First-principles data

crystal, symmetry, case, method, result, measured
Mn1 Ru2 Sn1, "R-3m, #166", lattice fixed to that of MnRu2Ga, rev-vdW-DF2, DOS within ~0.4 eV of E_F 0.593 states/eV per atom; largest local magnetic moment (spin contribution) 2.887 Bohr magnetons, "unstrained Mn1 Ru2 Sn1 (Fm-3m): ordered moment = 3.4 μB (for Mn, 15 K, neutron powder diffraction)"
L12 AuNi3, -, -, AM05, DOS within ~0.2 eV of E_F 1.715 states/eV per atom; mean magnitude of the group velocity on the Fermi surface 2.160 10⁵ m/s; DOS spin polarization near E_F -77.48 %; largest local magnetic moment (spin contribution) 0.526 Bohr magnetons, -
Mo2Ni4Al3Ga3, I4/mmm, -, BEEF-vdW, calculated band gap 0.00 eV, -
wurtzite GaN, P63mc, +3% shear strain between [0001] and [1-100], PBEsol, strain energy 2.916 meV atom⁻¹; shearing stress 2.731 GPa, -